Computed values

Compound  Symmetry  Case  experimental value  Functional  Remark  Average volume per atom [A^3/atom]
W2TeO9  Imma  Imma order with 67% unlike pairs  -  PBE  -  15.1
titanium platinum silicide TiPt3Si4  Pm, no. 6  -  -  PBEsol  -  15.0
Ca2Cu6P5  I4/mmm  +2% biaxial strain in the (001) plane  -  PET-OMat-S (machine-learned potential)  -  15.5
Au4InSn  R3  -  -  PET-OMAD-S (machine-learned potential)  -  19.5
Al4P2AsSb  Pmm2, no. 25  pressure: 8 GPa  -  PBEsol  -  21.1
wurtzite CdS  -  -  volume 25.12 Å³/atom (diffraction)  r2SCAN+D3(BJ)  -  25.1
VWO4  I-4m2  -  -  MS2  -  10.3
ordered PtGe0.125Si0.875  Pm, no. 6  -2.25% equibiaxial strain in (010)  -  PBEsol  -  14.8
OsTcO6  P4/mmm  at 8 GPa  -  PET-MAD-S 1.6 (machine-learned potential)  -  12.6
δ-HAlO2  Pmn21, no. 31  -  volume 7.05 Å³/atom (diffraction)  PBE  -  7.3
anatase TiO2  I41/amd, no. 141  -1.6% equibiaxial strain in (100)  unstrained TiO2 (I41/amd): volume 11.36 Å³/atom (diffraction)  CHGNet 0.3.0 (machine-learned potential)  -  11.5
ordered Ge0.125Si0.875C  P3m1, no. 156  +1.5% axial strain in the [0001] direction  -  PET-OMAD-S (machine-learned potential)  -  10.7
strontium nickel molybdenum oxide Sr2NiMoO6  Fm-3m, no. 225  +2% equibiaxial strain in (001)  unstrained Sr2NiMoO6 (I4/m): volume 12.16 Å³/atom (diffraction)  PBEsol  -  12.2
titanium ruthenium carbide TiRuC  P-62m, no. 189  -  -  PBE  -  11.1
nickel silver nitride Ni3AgN  Pm-3m, no. 221  -  -  PBEsol  -  10.7
SnGeSi  Imm2, no. 44  +1.6% equibiaxial strain in (100)  -  PBEsol  -  25.8
Si3Ge2Sn  P3m1, no. 156  +1.2% equibiaxial strain in (0001)  -  PET-OMat-S (machine-learned potential)  -  24.4
Cu  Fm-3m  -  volume 11.83 Å³/atom (diffraction)  PET-OMat-S (machine-learned potential)  -  11.8
cubic perovskite CsCaCl3  Pm-3m  -  -  PBE  -  32.6
magnesium zinc oxide Mg2ZnO3  I4/mmm, no. 139  +0.75% equibiaxial strain in (001)  -  PBE  -  9.9
magnesium iron oxide MgFe2O4  I41/amd, no. 141  -  MgFe2O4 (P4122): volume 9.98 Å³/atom (diffraction)  rigid-ion Morse (force field)  doubtful  10.3
ordered Si0.5Ge0.5  R-3m, no. 166  +1% equibiaxial strain in (0001)  -  Tersoff (force field)  -  21.6
post-perovskite IrCaO3  -  -0.8% equibiaxial strain in (001)  unstrained IrCaO3 (Cmcm): volume 11.34 Å³/atom (298 K, diffraction)  PBEsol  -  11.0
intermetallic MgY2NiAg  Cmmm, no. 65  +3% equibiaxial strain in (100)  -  BLYP  -  24.0
HfZrGe2O8  Pmmm  -  -  MACE-MPA-0 (machine-learned potential)  -  11.5
scandium vanadium gallium arsenide ScVGaAs  Pmn21, no. 31  pressure: 12 GPa  -  PBEsol  -  14.9
ZnInPS  R3m  -  -  LDA  -  21.8
B6NP2As3  P3m1  -  -  GFN1-xTB (tight binding)  -  11.6
ordered MoS1.5Se0.5  P3m1, no. 156  +1% axial strain in the [11-20] direction  -  LDA  -  17.6
intermetallic CaPtGa  Pnma, no. 62  -  volume 20.14 Å³/atom (diffraction)  r2SCAN  -  19.8
Cr4Ir7Ge6  Im-3m  -  -  PBE  -  15.3
mitrofanovite Pt3Te4  -  -  volume 23.21 Å³/atom (diffraction)  LDA  -  22.9